Q: What does r²SCAN+rVV10 give for Nb6GaAs (Pm-3, #200)?
A: The magnetic moment per atom is 0.0 μB per atom.

Q: What does DFT-r2SCAN give for Be2(BO3)(OH)·H2O (P1)?
A: The formation energy per atom is -2.1 eV/atom.

Task: estimate the r²SCAN+rVV10 result for TlLaHg6Ti8O24 (Pm-3, #200).
Answer: formation energy per atom -2.4 eV/atom

Q: What does DFT-r2SCAN give for CdIn2GeN4 (Pnma)?
A: The magnetic moment per atom is 0.0 μB per atom.

Q: What does DFT-r2SCAN give for Hg2Ga3 (I-43d, #220)?
A: The formation energy per atom is 0.2 eV/atom.

Task: estimate the DFT-r2SCAN result for KAsP2O7 (C2, #5).
Answer: magnetic moment per atom 0.0 μB per atom

Q: What does DFT-HSE06 give for K2Pd3Te4 (P4/nmm)?
A: The calculated direct band gap is 1.15 eV, the calculated SOC-corrected band gap is 0.83 eV, the mass per unit volume is 4.70 g/cm3 and the decomposition energy ΔEd (compound minus competing phases) is 112 meV per atom.

Task: estimate the r²SCAN+rVV10 result for CaO2 (I4/mmm, #139).
Answer: magnetic moment per atom 0.0 μB per atom

Q: What does r²SCAN, at 300 K with vibrations give for phenakite-type Be2GeO4?
A: The equilibrium volume at 300 K (r2SCAN + phonons) is 9.54 Å3/atom.

Task: estimate the DFT-r2SCAN result for BiGeTe3 (R-3, #148).
Answer: K0 16 GPa

Task: estimate the DFT-r2SCAN result for TlCuCd2As2Se6 (I-42m, #121).
Answer: mass per unit volume 5.76 g/cm3, decomposition energy ΔEd (compound minus competing phases) 3 meV per atom and atomisation energy per atom 2.83 eV/atom

Task: estimate the Boltzmann equation in r²SCAN result for Lu3O4Br (Cmcm, #63) (temperature: 300).
Answer: avg. lattice thermal conductivity (LTC) at 300 K with the r2SCAN meta-GGA 6.9 W m-1 K-1, minimum principal component of κph(300 K) from the BTE at the r²SCAN level 4.97 W m-1 K-1, κph anisotropy ratio (max/min, 300 K, r2SCAN-BTE) 1.67, mean relative phonon linewidth at 300 K (r2SCAN) 1.3 % and Wigner coherence term as a fraction of the total lattice thermal conductivity at 300 K (r2SCAN, Boltzmann transport) 3.28 %

Task: estimate the DFT-r2SCAN result for Ba6Ag2Zn (Fmmm).
Answer: λ × mean-squared phonon energy from r2SCAN (SOC correction included, if any) 21 meV² and α²F-weighted log-average phonon energy from r2SCAN, including any correction for SOC 6.3 meV

Q: What does phonons alone in r²SCAN, at 300 K give for LiNi2Be (Fm-3m) (spin-orbit: if heavy)?
A: The ρph(300 K) from r2SCAN with any SOC correction is 4.75 μΩ-cm and the electron MFP at 300 K (r²SCAN, incl. SOC correction if any) is 22.5 nm.

Task: estimate the DFT-r2SCAN result for the (011) surface of Nb2CH2 (Fdd2).
Answer: γ_surf 1.5 J/m2

As measured, MoO3 (molybdite, Pnma) has a formation enthalpy of -745.2 kJ/mol, or -1.9308 eV/atom (298.15 K).
Q: What does r²SCAN+U give for MoO3 (P21, #4)?
A: The formation energy per atom is -1.9 eV/atom.

Task: estimate the DFT-r2SCAN result for YZr2Co3Sb2Te (P3m1, #156).
Answer: magnetic moment per atom 0.0 μB per atom

Task: estimate the r²SCAN+U result for a NiSn(BO3)2(0001) slab (R-3, #148).
Answer: γ_surf 1.2 J/m2

Measurements on CeFe4P12 (Im-3) find a band gap of 0.1 eV (filled skutterudite, NMR).
Task: estimate the DFT-r2SCAN result for filled skutterudite CeFe4P12.
Answer: calculated bandgap 0.6 eV

Task: estimate the strained cells' levels (r²SCAN, without spin-orbit coupling) result for NaTl6In7S14 (R-3, #148) (temperature: 600, bands: hse06, carriers: electrons, doping: 19).
Answer: deformation potential Ξ of the conduction band 2.1 eV

Task: estimate the DFT-r2SCAN result for a chalcopyrite Ga0.5Al0.5As(211) slab (I-42d, #122).
Answer: γ_surf 0.9 J/m2

Task: estimate the DFT-r2SCAN result for a ScPtBe(021) slab (Cmcm, #63).
Answer: work function φ 3.2 eV

Q: What does DD-RSH-CAM with spin-orbit coupling give for K6MgBr8 (Fm-3m, #225)?
A: The calculated bandgap is 7.5 eV.

Task: estimate the HSEsol result for SrLaTi2O5N (Pc, #7).
Answer: magnetic moment per atom 0.0 μB per atom

Q: What does DFT-r2SCAN give for MgZnO2 (R-3m)?
A: The mass per unit volume is 5.31 g/cm3, the decomposition energy ΔEd (compound minus competing phases) is 50 meV per atom and the atomisation energy per atom is 4.47 eV/atom.

Task: estimate the r²SCAN+rVV10 result for a Ta3SeS8(103) slab (P21/m, #11).
Answer: γ_surf 0.3 J/m2

Task: estimate the DFT-HSE06 result for GaAsO4 (Cmmm).
Answer: calculated direct band gap 2.82 eV

Task: estimate the r²SCAN+rVV10 result for NaIn5Te6 (P-3m1, #164).
Answer: mass per unit volume 6.37 g/cm3, decomposition energy ΔEd (compound minus competing phases) 29 meV per atom, atomisation energy per atom 2.96 eV/atom and D(EF) 0.29 per eV per atom

Q: What does Boltzmann equation in r²SCAN+rVV10, with Li's mass set to 1 give for LiBTe2 (I-42d) (temperature: 300, mass of: Li, mass: 1.0)?
A: The r2SCAN Boltzmann-transport lattice thermal conductivity κ_lat at 300 K, averaged over x, y and z, with the mass of one element artificially changed is 7.79 W m-1 K-1, the phonon thermal conductivity κph in the highest-κ direction at 300 K, from the Boltzmann equation with r2SCAN and a modified mass for one element is 8.64 W m-1 K-1, the r2SCAN BTE phonon thermal conductivity κph in the direction of poorest heat conduction at 300 K, with one element assigned a different mass is 7.36 W m-1 K-1, the lattice thermal conductivity anisotropy κ_max/κ_min at 300 K with one element's mass changed (BTE, r2SCAN) is 1.17, the isotopically pure average lattice thermal conductivity at 300 K (r2SCAN, BTE, one element's mass changed) is 8.14 W m-1 K-1 and the mean fractional linewidth ⟨Γ/ω⟩ at T = 300 K from the phonon BTE (r2SCAN, one element assigned a different mass) is 0.94 %.

Q: What does DFT-r2SCAN give for Mn3Ni2Cu (P-3m1, #164)?
A: The decomposition energy ΔEd (compound minus competing phases) is 41 meV per atom and the D(EF) is 0.48 per eV per atom.

Task: estimate the r²SCAN+rVV10 result for CuAsTeSe (Pnma, #62) (temperature: 300).
Answer: lattice thermal conductivity κL in the c direction at 300 K from the phonon BTE with the r2SCAN functional 0.87 W m-1 K-1

When TaSi2 (P6422) is measured, the volume is 14.47 Å³/atom (diffraction).
Q: What does DFT-r2SCAN give for TaSi2 (I4/mmm, #139)?
A: The V/N is 14 Å3/atom.